Simulation summary

DFT-LDA run on Si35C33O2 [P3], two widely spaced dopants finished: computed widest gap near the Fermi level = 1.571 eV
TASK run on gamma-silicon nitride finished: computed widest gap near the Fermi level = 4.912 eV, computed gap between filled and empty levels = 4.912 eV; vs experimental value: band gap = 5.05 eV
HSE run on eulytite-type bismuth germanate, In on the Ge site (InGe), substituted fraction x = 1/6 finished: computed widest gap near the Fermi level = 4.327 eV, computed gap between filled and empty levels = 0.000 eV, net spin moment of the cell = 1 μB, largest spin moment on one atom = 0.071 μB; vs experimental value: undoped Bi4Ge3O12 (eulytite, I-43d): band gap = 4.1 eV (298 K, approximate)
HSE run on PbO [P212121], Bi substituting for Pb (site 2 of 2), 1 in 16 finished: computed widest gap near the Fermi level = 2.629 eV, computed gap between filled and empty levels = 0.000 eV; vs experimental value: undoped PbO (phase not stated): band gap = 2.8 eV